Calculated properties

[r2SCAN] Cd2SiO4 (space group Fddd), (111) surface: E_surf = 0.82 J/m^2
[r2SCAN] Hf₂NiGe (space group P2₁/m): incompressibility = 153 GPa
[r2SCAN] GaAlP₂ (space group I-42d), (211) slab: E_surf = 1.17 J/m^2
[r²SCAN+rVV10] Bi₄Te₃S₃ (space group R-3m), (0001) slab: IP = 6.12 eV
[r2SCAN] Ta₅GeSi₂ (space group I4/mcm) (remark: −3.43 eV on another face): ΔE_N* (r2SCAN) = -3.02 eV
[r2SCAN] Cu₃VSe₃S (space group R3m), (10-11) slab: E_surf = 0.51 J/m^2
[HSE06] SrAgAsO₄ (space group Cmcm): E_form = -1.71 eV per atom
[r²SCAN+U] ZrV3O9 (space group Cc): incompressibility = 52 GPa
[r2SCAN] Ti₈CN₇ (space group Fm-3m), dilute-limit Cu incorporation: dilute heat of solution of Cu = 2.35 eV, enthalpy of dissolution per Cu atom at saturation = 2.35 eV, Cu solute misfit volume ΔV = 0.5 Å^3, ΔH_sol(saturation) − ΔH_sol(elemental reference) = 0.00 eV
[the study of doping limits (r²SCAN+rVV10, against HSE06's band edges)] Cd5Al2Te8 (space group I-4m2): n-type doping limit below the conduction band minimum = 0.40 eV, p-type pinning level E_pin − E_VBM = 0.45 eV, lower of the two doping limits, each measured into the gap from its band edge = 0.40 eV
[RPBE] SrPdAl₆ (space group P4/mmm), (102) slab (remark: on (102), next to Al and Sr): RPBE energy barrier for dissociative chemisorption of H₂(g) = 0.49 eV, DFT-RPBE transition state energy for dissociative chemisorption of H₂ = 0.49 eV, RPBE energy of H₂ fragments coadsorbed on neighboring sites = -0.31 eV
[r²SCAN+U] pyrophanite (MnTiO₃): Wulff shape elongation = 1, flatness of the equilibrium crystal habit = 1.405, fractional area of the dominant set of symmetry-equivalent faces on the Wulff polyhedron = 31 %, average surface energy of the equilibrium crystal shape = 1.09 J/m^2, E_form (5 nm NP) = -2.745 eV per atom, sphericity of the equilibrium crystal shape = 0.94
[r2SCAN] UWC₂ (space group Pnma), (102) slab: E_surf = 2.51 J/m^2
[the study of a defect (r²SCAN+rVV10, along one configuration coordinate)] Cu2InAlTe4 (space group I-4), Ru on Cu's site: full width at half maximum of the defect emission at 300 K = 0.19 eV, HR factor of the defect = 7.4
[r2SCAN] CsCl-type TiCo, (110) slab (remark: on (110), O next to Ti, H to Co and Ti): Ea(H₂O* dissociation, r2SCAN) = 0.30 eV, energy of the H₂O dissociation transition state with the r2SCAN functional = -0.576 eV
[r2SCAN] TbGa3 (space group P63/mmc): volume per atom = 19.2 Å3/atom [measured: TbGa3 (Pm-3m): volume 19.67 Å³/atom (diffraction)]
[HSEsol] Sr8Ca15ScSb16 (space group Cm): magnetic moment per atom = 0.03 μB/atom
[r2SCAN] ZrTiMo (space group Imma), (013) surface: E_surf = 2.20 J/m^2
[r²SCAN+rVV10] Y₄ThN₅ (space group I4/m), (001) slab: vacuum work function = 1.70 eV
[r2SCAN] Ti4Cu2O (space group Fd-3m) (remark: the magnetic order is undecided): magnetic moment per atom = 0.32 μB/atom
[r²SCAN, against HSE06's band edges] Bi₂₄V₂O₄₁ (space group P222), Bi-site Fe: donor CTL below the CB minimum = 2.10 eV, acceptor level above the VBM = 2.23 eV, energy separation between the deepest defect level and the nearest band edge = 0.70 eV
[DD-r²SCANH with spin-orbit coupling] GeSe₁₅O₃₂ (space group Cm): theoretical band gap = 5.33 eV
[r²SCAN+rVV10] BaHCl3 (space group P21/m): E_form = -1.98 eV per atom
[RPA, on RPBE's structures] PrRh2Pb (space group Pmma), (001) surface: RPA adsorption energy of CO = -0.15 eV